Simulation summary

hexagonal ordered W0.5Mo0.5S2 (P-6m2), -2% axial strain in the [11-20] direction by PBE+D3(BJ) (remark: without LO-TO splitting) => highest phonon wavenumber at q = 0 (without LO–TO splitting) 470 1/cm
4H-Ag by DFT-PBE (remark: without LO-TO splitting) => highest phonon wavenumber at q = 0 (without LO–TO splitting) 161 1/cm
GaS (R3m) by PET-MAD-S 1.6+D3(BJ) (machine-learned potential) (remark: without LO-TO splitting) => highest phonon wavenumber at q = 0 (without LO–TO splitting) 365 1/cm; vs experimental value: GaS (3-layer polytype, R3m): highest zone-centre phonon = 358.7 cm⁻¹ (nanostructure, Raman)
ordered Sn0.5Ge0.5O2, nanosheet by PET-MAD-S 1.6 (machine-learned potential) (remark: without LO-TO splitting) => highest phonon wavenumber at q = 0 (without LO–TO splitting) 633 1/cm
rhombohedral Ba2LaSbO6 (R-3), +2% (0001) biaxial strain by DFT (r2SCAN) (remark: without LO-TO splitting) => highest phonon wavenumber at q = 0 (without LO–TO splitting) 695 1/cm
monoclinic Ga3AlP2As2 (Cm), -1.5% axial strain in the [001] direction by DFT-PBE (remark: without LO-TO splitting) => highest phonon wavenumber at q = 0 (without LO–TO splitting) 416 1/cm
trigonal InBNP (P3m1), P = 8 GPa by PET-OMat-S (machine-learned potential) (remark: without LO-TO splitting) => highest phonon wavenumber at q = 0 (without LO–TO splitting) 971 1/cm
tetragonal ordered Al0.5Ga0.5 (P4/mmm), P = 8 GPa by DFT (r2SCAN) (remark: without LO-TO splitting) => highest phonon wavenumber at q = 0 (without LO–TO splitting) 293 1/cm